Simulation summary

cubic Fe₂Pt [Fm3̄m] by MACE-MPA-0 (machine-learned potential) → volume 16.6 Å³ per atom
monoclinic Cu₁₀RhPt [C2/m] by N12 → volume 12.1 Å³ per atom
tetragonal ZnPt₃V₂ [P4/mmm] by HSE06 → volume 14.0 Å³ per atom
α-Ti [P63/mmc] by GFN1-xTB (tight binding) → volume 18.3 Å³ per atom [lab value: volume = 17.66 Å³/atom (diffraction)]
cubic Sc₆Zn₂O [Fm3̄m] by HSEsol → volume 18.3 Å³ per atom
cubic ZnFe [Pm3̄m] by PBEsol → volume 12.0 Å³ per atom
PdAg [Pmmn] by LDA → volume 15.0 Å³ per atom
orthorhombic PbAg₂Te₃ [Imm2] by HISS → volume 34.3 Å³ per atom